Crystal & Space group & Case & Method & Computed band gap [eV] & experiment \\
\hline
orthorhombic Rb3AgI4 & #65 & in the unit cell of Rb3InI4 & HSE06 & 3.55 & - \\
cubic MnTl12 & #204 & - & HSE06 & 0.00 & - \\
CaCu2SiS4 & I-42m & +0.8% uniaxial strain along [100] & RS-DDH & 3.14 & - \\
rhombohedral KNa2LaI6 & #146 & +1% biaxial strain parallel to (0001) & TASK & 4.02 & - \\
cubic Zr3VO & #221 & - & PBEsol+U & 0.00 & - \\
monoclinic MoGeO2 & #12 & -3% biaxial strain parallel to (010) & LDA+SOC & 0.00 & - \\
tetragonal Zr2TiAu & #123 & ε_biax = +1.6% in the (100) plane, all other strains zero & optB86b-vdW & 0.00 & - \\
monoclinic Mg2LiInSe4 & #8 & - & PBEsol & 1.27 & - \\
NbSe4 & P4/mcc & - & HSE06 & 0.00 & - \\
hexagonal zinc telluride & #186 & applied [11-20]–[0001] shear of +2.4% & DSH & 2.51 & ZnTe (P63mc): band gap 2.3 eV (nanostructure, micro-photoluminescence of single nanowires at room temperature) \\
Na2MgSiSe4 & I-42m & - & N12 & 2.15 & - \\
Co3Rh & Pm-3m & - & HSE06 & 0.00 & - \\